Simulation summary

- cubic CsPbCl3 in #221: vdW-DF-C09 mean atomic volume 35.4 Å^3/atom [experiment: volume = 35.22 Å³/atom (diffraction)]
- CuHgGe2P3As in #1: r2SCAN mean atomic volume 21.1 Å^3/atom
- InAl4P4As in #44: SevenNet-l3i5 (machine-learned potential) mean atomic volume 22.4 Å^3/atom
- CaAuBi in #194: SCAN mean atomic volume 26.7 Å^3/atom [experiment: CaAuBi (F-43m): volume = 26.80 Å³/atom (diffraction)]
- Ta2Nb2Ir5 in #71: r2SCAN mean atomic volume 15.8 Å^3/atom
- CaTi2O4-type Fe3O4, external pressure of 15 GPa: PBEsol (remark: not the ground state; doubtful) mean atomic volume 8.3 Å^3/atom [experiment: Fe3O4 (Fd-3m) at ambient pressure: volume = 10.56 Å³/atom (diffraction)]
- Ti3Cr2C2N3 in #107: PET-OMat-S (machine-learned potential) mean atomic volume 9.5 Å^3/atom
- Pd5Ag in #12, (001) plane strained biaxially by +2%: optB88-vdW mean atomic volume 16.2 Å^3/atom
- HfIr6Ge6 in #191: PET-OMat-S (machine-learned potential) mean atomic volume 16.2 Å^3/atom
- Ta5W2 in #12, (001) plane strained biaxially by -1.5%: PBEsol mean atomic volume 16.8 Å^3/atom
- Na2LiSbS4 in #5: PBEsol mean atomic volume 23.6 Å^3/atom
- MnI3 in P63/mcm, spins parallel: BEEF-vdW mean atomic volume 40.6 Å^3/atom